* YPd2Zn3 (P6/mmm): DFT (r2SCAN) mean atomic volume 16.9 Å³ per atom
* CsInBiH (P3m1), -1% biaxial strain in the (0001) plane: hybrid DFT (HSE06) mean atomic volume 33.4 Å³ per atom
* In4NAs3 (P3m1): r2SCAN+rVV10 mean atomic volume 24.7 Å³ per atom
* CClN (Pmmn), at 4.5 GPa: DFT (LDA) mean atomic volume 14.4 Å³ per atom [lab value: CClN (Pmmn) at ambient pressure: volume 21.63 Å³/atom (diffraction)]
* B2 iron monoaluminide, +1% uniaxial strain along [110]: DFT (r2SCAN) mean atomic volume 11.6 Å³ per atom [lab value: unstrained FeAl (Pm-3m): volume 12.32 Å³/atom (diffraction)]
* WIn2OF5 (I4mm), at 12 GPa: DFT (r2SCAN) mean atomic volume 13.7 Å³ per atom
* ordered Mg0.2Hg0.2Zn0.6Se (Imm2): PET-MAD-S 1.6 (machine-learned potential) mean atomic volume 24.7 Å³ per atom
* Nb2W7 (P-3m1): optPBE-vdW mean atomic volume 16.6 Å³ per atom